Sc2Au4Cd3 intermetallic (space group P-3m1); GGA-PBEsol; density of states within about 0.2 eV of the Fermi level: 0.506 states/eV per atom
CoNi intermetallic (space group Pm-3m); SCAN; density of states within about 0.2 eV of the Fermi level: 0.916 states/eV per atom; mean Fermi velocity: 3.702 10⁵ m/s; spin polarisation near the Fermi level: -66.52 %; largest spin moment on one atom: 1.984 μB; vs experiment: CoNi (alloy, Fm-3m): ordered moment 1.8 μB (for Co, neutron diffuse scattering)
AgCu3 intermetallic (space group C2/m), biaxial ε∥ = +1.2%, (001) plane; r²SCAN; density of states within about 0.2 eV of the Fermi level: 0.291 states/eV per atom; mean Fermi velocity: 10.46 10⁵ m/s; energy relative to the unstrained cell: 1.238 meV/atom; mean in-plane stress, positive in tension: 1.233 GPa
barium ruthenium cadmium oxide (Ba2RuCdO6) (space group Fm-3m), constrained to the Ba2RuZnO6 lattice; r²SCAN; density of states within about 0.2 eV of the Fermi level: 0.509 states/eV per atom; spin polarisation near the Fermi level: 100 %; largest spin moment on one atom: 1.163 μB
Ta3Co3Al2 intermetallic (space group R32); HSE; density of states within about 0.2 eV of the Fermi level: 0.504 states/eV per atom
As2 Ge1 La6 (space group Amm2); GGA-PBEsol (remark: doubtful: it relaxed to a cell whose proportions differ from the given one's by over 8%); density of states within about 0.2 eV of the Fermi level: 1.153 states/eV per atom
Nb5Pb intermetallic (space group Cmmm), biaxial ε∥ = -1%, (010) plane; r²SCAN; density of states within about 0.2 eV of the Fermi level: 0.770 states/eV per atom; energy relative to the unstrained cell: 3.006 meV/atom; mean in-plane stress, positive in tension: -2.609 GPa
Hf2Ge (space group I4/mcm); HISS+SOC; density of states within about 0.2 eV of the Fermi level: 0.333 states/eV per atom
PtPd2Zn6 intermetallic (space group C2/m), biaxial ε∥ = -2.25%, (001) plane; vdW-DF-C09; density of states within about 0.2 eV of the Fermi level: 0.259 states/eV per atom
strontium cobalt tungsten oxide (Sr2CoWO6) (space group Fm-3m), biaxial ε∥ = -0.8%, (001) plane; GGA-PBEsol; density of states within about 0.2 eV of the Fermi level: 0.431 states/eV per atom; spin polarisation near the Fermi level: -92.28 %; largest spin moment on one atom: 2.588 μB; energy relative to the unstrained cell: 1.369 meV/atom; mean in-plane stress, positive in tension: -2.156 GPa; vs experiment: unstrained Sr2CoWO6 (P21/c): ordered moment 2.35 μB (powder, for Co, 4 K, neutron diffraction)
Ir5NiGe4 (space group Pm), on the lattice of Co5NiGe4; GGA-PBEsol; density of states within about 0.2 eV of the Fermi level: 0.619 states/eV per atom
Fe3 O1 Si1 (space group Cmcm); GGA-PBEsol; density of states within about 0.2 eV of the Fermi level: 1.043 states/eV per atom; spin polarisation near the Fermi level: -48.79 %; largest spin moment on one atom: 1.922 μB
TiSnPtTe6 (space group Cm), -3.6% biaxial strain in the (010) plane, other dimensions held; HSE; density of states within about 0.2 eV of the Fermi level: 0.070 states/eV per atom
Fe3CoPd2 intermetallic (space group C2/m); GGA-PBEsol; density of states within about 0.2 eV of the Fermi level: 0.828 states/eV per atom; spin polarisation near the Fermi level: -64.69 %; shear modulus (Hill average): 71.06 GPa; Young's modulus (Hill average): 190.6 GPa; largest spin moment on one atom: 2.846 μB; Poisson's ratio (Hill average): 0.341
cesium sodium vanadium iodide (Cs2NaVI6) (space group P-3m1), shear strain of +3% between the [1-100] and [0001] directions; DFT-LDA (remark: doubtful: the average over energy may be far from the value at the Fermi level itself, and can even change the other way); density of states within about 0.2 eV of the Fermi level: 0.734 states/eV per atom
calcium iridium platinum oxide (Ca2IrPtO6) (space group P-3m1), constrained to the Ba2IrPtO6 lattice; MS-PBEl; density of states within about 0.2 eV of the Fermi level: 0.661 states/eV per atom; spin polarisation near the Fermi level: -68.84 %; largest spin moment on one atom: 0.499 μB